DFT results

rubidium indium oxide (RbInO2) (space group R-3m, rhombohedral)
functional: DFT-HSE06
formation energy from the elements: -1.51 eV per atom

Sr2TmSbO6 (space group P21/c)
functional: DFT-r2SCAN
theoretical density: 6.78 g/cc
formation energy ΔEcp relative to the most competing phases: -85 meV per atom
experiment: Sr2TmSbO6 (tetragonal): density = 6.86 g/cm³

Ga2O3 (gallium sesquioxide) (space group Cmc21, orthorhombic)
functional: DFT-HSE06
mean atomic volume: 14.5 Å³/atom
experiment: Ga2O3 (C2/m): volume = 10.44 Å³/atom (273 K, diffraction)

Sc2SiO5 (space group P21/c)
functional: DFT-r2SCAN
mean atomic volume: 11.1 Å³/atom

Ni9Zn2Ga6Al intermetallic (space group R-3, rhombohedral)
functional: DFT-r2SCAN
net magnetization: 0.00 Bohr magnetons per atom

cadmium gallium aluminum nitride (CdGa32Al3N36) (space group P3, trigonal), neutral nitrogen monovacancy
functional: DFT-r2SCAN
total magnetic moment difference (cell with one vacancy minus perfect cell): 0.63 μ_B

Ba6Mg19In4 intermetallic (space group F-43m, cubic)
functional: BEEF-vdW
net magnetization: 0.00 Bohr magnetons per atom

Th3SiC (space group Cmcm, orthorhombic)
functional: DFT-r2SCAN
formation energy from the elements: -0.49 eV per atom

nickel gallium silicide (Ni2GaSi3) (space group P-4m2, tetragonal)
functional: DFT-r2SCAN
mean atomic volume: 13.3 Å³/atom

BaTa2O6 (space group P4/mmm), (100) surface
functional: DFT-r2SCAN
remark: may be polar
surface energy σ: 1.27 J m⁻²

NiGe (nickel monogermanide) (space group Cmcm, orthorhombic)
functional: DFT-r2SCAN
shear modulus: 43 GPa
E-modulus: 119 GPa

lutetium niobium carbide (Lu6Nb6C11) (space group C2/m, monoclinic)
functional: DFT-r2SCAN
shear modulus: 119 GPa
E-modulus: 297 GPa